Within PBEsol, CuScTe₂ (R3m, no. 160) is found to have an atomic volume of 29 Å3/atom.
DyNi₄Sn (Cmmm, no. 65) was studied in PBEsol, where its atomic volume equals 15 Å3/atom.
Within MACE-MPA-0 (machine-learned potential), InAl₆P₇ (Imm2, no. 44) is found to have an atomic volume of 21 Å3/atom.
Within LAK, Nb₂TaRh (P4/mmm, no. 123) is found to have an atomic volume of 18 Å3/atom.
Within AM05, zinc-blende cadmium sulfide is found to have an atomic volume of 25 Å3/atom. As measured, CdS (F-43m) has a volume of 24.81 Å³/atom (diffraction).
AuCu (P2₁3, no. 198) was studied in HSE12, where its atomic volume equals 15 Å3/atom. In experiments on AuCu (P4/mmm), the volume is 14.39 Å³/atom (diffraction).
ZnHOF (R3m, no. 160) (initial space group R3m) was studied in SOGGA11, where its atomic volume equals 12 Å3/atom. Experiment gives ZnHOF (Pnma) a volume of 9.38 Å³/atom (diffraction).
Within r²SCAN, 211 MAX phase Ta₂AlC ((101̄0) biaxial strain, ε = -2.4%) is found to have an atomic volume of 14 Å3/atom.
In₄NSb₃ (Pmm2, no. 25) was studied in HSEsol, where its atomic volume equals 28 Å3/atom.
BaAsF (Cmcm) was studied in PET-MAD-S 1.6 (machine-learned potential), where its atomic volume equals 24 Å3/atom.
MgZn3S2Se2 (R3m) was studied in HSE06, where its atomic volume equals 22 Å3/atom.
GaInAsSb (P3m1) (-0.75% biaxial strain in the (11-20) plane) was studied in LDA, where its atomic volume equals 28 Å3/atom.
BaZnAl₃ (I4mm, no. 107) was studied in HSE06, where its atomic volume equals 23 Å3/atom.
Within r²SCAN, CdSnSiO₅ (C2/c, no. 15) (uniaxial strain ε = -2.4% along [001]) is found to have an atomic volume of 12 Å3/atom.
Within PBEsol, SrCaAuSb (F4̄3m, no. 216) is found to have an atomic volume of 27 Å3/atom.
Within PBEsol, NaAlSe₂ (I4/mcm, no. 140) is found to have an atomic volume of 22 Å3/atom. Experiment gives NaAlSe2 (C2/c) a volume of 24.88 Å³/atom (diffraction).
SrPbCu₄O₄ (I4̄m2, no. 119) was studied in PBEsol, where its atomic volume equals 14 Å3/atom.
Within PET-MAD-S 1.6 (machine-learned potential), HfPd₂Zn (P6₃/mmc, no. 194) is found to have an atomic volume of 17 Å3/atom.
Within PET-OMAD-S (machine-learned potential), Ba₂Ga₂TaNbO₁₀ (P1̄, no. 2) is found to have an atomic volume of 14 Å3/atom.
CaZr₂TeO₈ (Cmmm, no. 65) ((001) biaxial strain, ε = -3%) was studied in r2SCAN+rVV10, where its atomic volume equals 12 Å3/atom.
CuPbBi (F-43m) (at 3 GPa) was studied in r²SCAN, where its atomic volume equals 25 Å3/atom.
Within PBEsol, Li₂ZnSnS₂Se₂ (C2, no. 5) is found to have an atomic volume of 22 Å3/atom.
Within optB88-vdW, hexagonal gallium phosphide is found to have an atomic volume of 21 Å3/atom. Measurements on GaP (F-43m) find a volume of 20.24 Å³/atom (diffraction).
zinc-blende gallium nitride (F4̄3m, no. 216) was studied in rMS-RPBEl, where its atomic volume equals 12 Å3/atom. In the lab, GaN (P63mc) shows a volume of 11.52 Å³/atom (diffraction).
La₂MnSn (R3m, no. 160) was studied in HSE06 (remark: not the ground state), where its atomic volume equals 31 Å3/atom.
γ-dicalcium silicate (Pnma, no. 62) was studied in r²SCAN, where its atomic volume equals 14 Å3/atom. Experiment gives Ca2SiO4 (Pnma) a volume of 13.72 Å³/atom (diffraction).
Within PBEsol, Nb₈Sn (Fmmm, no. 69) is found to have an atomic volume of 18 Å3/atom.
InGa4AlNP5 (Cm) was studied in PET-OMat-S (machine-learned potential), where its atomic volume equals 20 Å3/atom.
K₂NaNbSe₄ (I4̄2m, no. 121) was studied in MS1, where its atomic volume equals 31 Å3/atom.
Within LDA, scandium monogermanide (P2₁/m, no. 11) is found to have an atomic volume of 18 Å3/atom.
Within rMS-RPBEl, Nb₂MnRu (Fm3̄m, no. 225) is found to have an atomic volume of 15 Å3/atom.
wurtzite lithium fluoride was studied in PBEsol, where its atomic volume equals 10 Å3/atom. Experimentally, LiF (Fm-3m) has a volume of 8.17 Å³/atom (diffraction).